Experiment gives SnSe (orthorhombic (GeS-type, Pnma)) an electron affinity of 4.03 eV ((100) face, photoemission plus optical absorption). DFT-LDA predicts that a sheet of alpha-stannous selenide (3 layers) has an electron affinity χ of 3.99 eV.